Calculated properties

When Cu₂CdGeTe₃S (Cm, monoclinic) is calculated with a calculation of effective masses (r2SCAN on HSE06's structure, without spin-orbit coupling), the minimum directional electron effective mass is 0.15 m₀, the maximum directional electron effective mass is 0.16 m₀, the conduction-band density of states effective mass is 0.15 m₀, the energy of the next band above the CBM at the same k-point, relative to the CBM is 1.45 eV, the minimum CB to CB+1 separation ΔE_min around the CBM is 1.35 eV and the energy separation between the CBM and the opposite-spin conduction band edge is 0.00 eV. We ran r2SCAN+U+rVV10 on crednerite CuMnO₂ and found that its compression modulus is 134 GPa. Experiment gives it a bulk modulus of 116 GPa (monoclinic distorted delafossite, powder, synchrotron XRD in diamond anvil cell).